Calculated properties

1. ZrHf2GeO8 [P2/m, monoclinic], Li(i)[0], vs. pure elements, 24 atoms/cell: MACE-MPA-0 (machine-learned potential) formation energy -1.21 eV
2. SiO2 (silicon(IV) oxide) [Ima2, orthorhombic], V(O)[0] (site 2 of 3), supercell size: 36 atoms, chemical potential limit: Si-rich: PET-OMat-S (machine-learned potential) formation energy 1.20 eV
3. SrLaGaO4 (strontium lanthanum gallate) [I4mm, tetragonal]: PBEsol formation energy -2.84 eV/atom
4. BaGa2As2 [P21/c], (010) surface, 5.1 Å film: PBE ionization energy 3.41 eV
5. Be2BiI [P3m1], (11-20) surface, 6.2 Å film: HSE06+D3(BJ) (remark: doubtful: the cells may differ in a second way, such as a distortion that only some of them made, so their differences needn't come from the stated change) calculated smallest direct gap 0.584 eV
6. LiSb [P4/mmm, tetragonal], Ga(Li), substitution level 1/16: r2SCAN substitution energy 1.74 eV
7. CaB6 (calcium boride) [Pm-3m, cubic], V(B)[0], supercell size: 56 atoms, chemical potential limit: B-rich: SCAN (remark: doubtful: it includes the strain energy of another functional's geometry) formation energy 4.76 eV
8. YNbO4 [P21]: PBEsol calculated widest gap near the Fermi level 2.830 eV, calculated gap between filled and empty levels 2.830 eV; vs measured: YNbO4 (monoclinic fergusonite, C2/c): band gap 4.56 eV (powder, 300 K, diffuse reflectance)